B3LYP run on CI4 in I-42m, No. 121, under uniaxial strain of +0.8% in the [110] direction finished: calculated VBM–CBM gap = 2.37 eV
HSE06+D3 run on beta-InSe, at 1 GPa finished: calculated VBM–CBM gap = 1.25 eV; vs measured: InSe (P63/mmc): band gap = 1.34 eV (as the energy of the lowest free exciton, at 17 K, by optical absorption, on a single crystal)
HSE06 run on HfTi2CrC4 in C2/m finished: calculated VBM–CBM gap = 0.00 eV
HSE06 run on Hf3GaC in Pm-3m, No. 221 finished: calculated VBM–CBM gap = 0.00 eV
HSEsol run on Sc2CI2 in R-3m, No. 166, initialized in the C2/m phase finished: calculated VBM–CBM gap = 0.63 eV
r2SCAN run on SnCd2STe2 in C2/m, No. 12 finished: calculated VBM–CBM gap = 0.00 eV
PBEsol run on Fe14CoCd in Cmmm, +2.4% biaxial strain in the (001) plane finished: calculated VBM–CBM gap = 0.00 eV
TPSS run on zinc-blende BeS finished: calculated VBM–CBM gap = 3.25 eV; vs measured: band gap = 5.5 eV
N12-SX run on Ga2InPAs2 in P3m1, +3% biaxial strain in the (0001) plane, other dimensions held finished: calculated VBM–CBM gap = 0.78 eV
HSE06 run on MnFe3PtCo in Pmm2, No. 25 finished: calculated VBM–CBM gap = 0.00 eV
evGW0@r2SCAN run on Se in C2221, No. 20, under uniaxial strain of -0.5% in the [100] direction finished: calculated VBM–CBM gap = 1.75 eV; vs measured: unstrained Se (hexagonal selenium, P3121): band gap = 1.8 eV (quoted experimental value)
HSE06 run on W2RuPt2Si4 in P3m1, No. 156 finished: calculated VBM–CBM gap = 0.00 eV
HSE12 run on double perovskite Ba2LuRuO6, initialized in the P-1 phase (remark: not the ground state) finished: calculated VBM–CBM gap = 2.66 eV
r2SCAN run on CuHg2AlSe4 in Cm, No. 8, under uniaxial strain of +1% in the [001] direction finished: calculated VBM–CBM gap = 0.00 eV
HSEsol run on InB3NP3 in Pm, No. 6 finished: calculated VBM–CBM gap = 0.00 eV
HSE06 run on NbCoCu4 in F-43m, No. 216, ε_biax = -1.5% in the (001) plane finished: calculated VBM–CBM gap = 0.00 eV